Simulation summary

With r2SCAN+rVV10, we obtain for PdY3 [Pnma] a calculated band gap of 0.00 eV. When it is measured, the band gap is 0 eV (metallic, no gap).
Calculations on Ni2FeSbO6 [R3] with HSE06 yield a calculated band gap of 3.30 eV.
Calculations on Ca3Al2Si3O12 [Ia-3d] (start: r²SCAN) with GW (G0W0 from r2SCAN) yield a calculated band gap of 8.56 eV.
Calculations on AlZr5 [Cmmm] with r²SCAN yield a calculated band gap of 0.00 eV.
With G0W0 with spin-orbit coupling, we obtain for SnGe7Te8 [R3m] a calculated band gap of 0.57 eV.
Calculations on BaAg2SnS4 [I222] with r²SCAN yield a calculated band gap of 0.83 eV. As measured, it has a band gap of 1.77 eV (powder, UV-Vis-NIR diffuse reflectance).
With HSE06, we obtain for TaCu2RbTe4 [Ama2] a calculated band gap of 1.86 eV.
With r²SCAN, we obtain for Pt2MgSi [Cmcm] a calculated band gap of 0.00 eV.
With HSE06+D3, we obtain for AlZnON [Pmc21] a calculated band gap of 3.55 eV.
Calculations on Zr3Sc2N4 [P-3m1] with revTPSS yield a calculated band gap of 0.00 eV.
With HSE06, we obtain for Ge4Se3S [Pm] a calculated band gap of 1.51 eV. In the lab, GeS0.25Se0.75 (alloy, Pnma) shows a band gap of 1.27 eV (nanostructure, diffuse reflectance).
With HSE06, we obtain for InHg2CuSe4 [I-42m] a calculated band gap of 0.25 eV.
Calculations on Sn3GeTe4 [R3m] with r2SCAN+rVV10 yield a calculated band gap of 0.24 eV.
With HSE06, we obtain for Ti2SnN [P63/mmc] a calculated band gap of 0.00 eV.
Calculations on MoCrC [P21/c] with r²SCAN yield a calculated band gap of 0.00 eV.
Calculations on AlLaCaO4 [I4mm] with HSE06 yield a calculated band gap of 4.48 eV.
With HSE06, we obtain for Ho3AlC3 [Pmma] (remark: 4f levels left out) a calculated band gap of 0.00 eV.
With HSE06, we obtain for Bi16Al31NbSb16 [C2] a calculated band gap of 1.35 eV.
Calculations on MgNb2O6 (magnesium metaniobate) [P42/mnm] with HSE06 yield a calculated band gap of 3.60 eV. As measured, MgNb2O6 (Pbcn) has an optical gap of 4.2 eV (single crystal, 15 K, optical absorption edge).
With r2SCANh, we obtain for InPd8Ca7Te8O48 [P1] a calculated band gap of 1.46 eV.
Calculations on La2Ba2O5 [Pnma] with HSE06 yield a calculated band gap of 3.93 eV.
Calculations on Ba2ZnGe2OS6 [P-421m] with an optimally tuned hybrid with spin-orbit coupling yield a calculated band gap of 4.23 eV.
Calculations on ZnAl10O16 [R3m] with HSE06 yield a calculated band gap of 6.46 eV.
Calculations on spinel In5CuS8 with HSE06 yield a calculated band gap of 1.09 eV. Experimentally, In5CuS8 (alloy, Fd-3m) has a band gap of 1.5 eV (optical gap).